Simulation summary

Q: What does HSE06@PBE give for tantalum pentoxide [Pmm2]?
A: The theoretical minimum vertical band gap is 4.475 eV.
In experiments on Ta2O5 (Amm2), the band gap is 4.0 eV (powder, diffuse reflectance).